Calculated properties

At the DFT (PBE) level, LaFePtGe2 (I-4m2) shows a density of electronic states g(E) within roughly 0.2 eV on either side of the Fermi level of 0.924 states/eV per atom, a near-E$_F$ spin polarization of -39.48 % and a highest spin magnetic moment among all atomic sites of 2.203 μB.

At the HSE06@PBE level, WZn$_3$N$_4$ (Pm) shows a calculated band gap of 1.73 eV. When WZn3N4 (Pmn21) is measured, the band gap is 4.0 eV (powder, diffuse reflectance).

According to DFT (PBE), rock salt ScN (Fm$\bar{3}$m) (-3% (001) biaxial strain) has an E$_{strained}$ − E$_{unstrained}$ of 31.59 meV/atom and an avg. in-plane stress (+ = tension) of -15.77 GPa.

At the LAK level, InPdY$_2$Si$_4$ (P4/mmm) (remark: doubtful: it includes the strain energy of another functional's geometry) shows a ΔE$_f$ of -0.17 eV/atom.

According to PET-OMat-S (machine-learned potential), Bi$_2$HfCd (R$\bar{3}$m) (remark: without LO-TO splitting) has a highest phonon wavenumber at q = 0 (without LO–TO splitting) of 138 1/cm.

According to DFT (PBE), VBiSe$_4$ (Cmcm) (remark: doubtful: the gap is so narrow that the bands may be crossed or inverted) has a calculated smallest direct gap of 0.486 eV.

At the MACE-MPA-0 (machine-learned potential) level, Ca$_3$O$_2$Se (I4/mmm) shows a ΔE$_f$ of -2.43 eV/atom.

According to DFT (PBEsol), Ga$_5$N$_4$As (R3m) has a volume of 13.2 Å³/atom.

According to DFT (PBE), In3AlGaN2As3 (Cm, No. 8) has a calculated band gap of 0.00 eV.

According to SevenNet-0 (machine-learned potential), open-framework Si (Si24) (-3% (100) biaxial strain) has a volume of 21.3 Å³/atom. As measured, unstrained Si (Fd-3m) has a volume of 20.02 Å³/atom (diffraction).

According to vdW-DF2, Al$_2$Co$_3$Rh$_3$ (P$\bar{6}$m2) has a ΔE$_f$ of -0.30 eV/atom.

At the GW (G0W0 from PBE) level, hexagonal GaN (-1% (0001) biaxial strain) shows a calculated band gap of 3.20 eV. Experiment gives unstrained GaN (wurtzite, P63mc) a band gap of 3.39 eV (298 K).